{"formula": "tetragonal ZrO2", "sg": "P42/nmc", "case": "ε_[110] = +3.6%, uniaxial", "xc": "GGA-PBEsol", "remark": "without LO-TO splitting", "maximum zone-center phonon frequency (no LO-TO splitting) [cm-1]": 630, "measured": "unstrained ZrO2 (tetragonal, P42/nmc): highest zone-centre phonon 648 cm⁻¹ (powder, Raman spectroscopy)"}
{"formula": "trigonal ordered HgS0.5Se0.5", "sg": "P3m1", "case": "+2.4% isotropic strain within the (0001) plane", "xc": "PBE+D3(BJ)", "volume [Å³/atom]": 29}
{"formula": "rhombohedral BiSbS3", "sg": "R3m", "case": "at a pressure of 8 GPa", "xc": "rSCAN", "density of states within about 0.2 eV of the Fermi energy [states/eV per atom]": 0.200}
{"formula": "half-Heusler FeTaSb", "sg": "F-43m", "case": "-0.5% isotropic strain within the (001) plane", "xc": "WC", "hole effective mass mh* harmonically averaged over directions [m_0]": 0.946, "strain energy [meV/atom]": 1.183, "average in-plane stress (tensile positive) [GPa]": -1.998}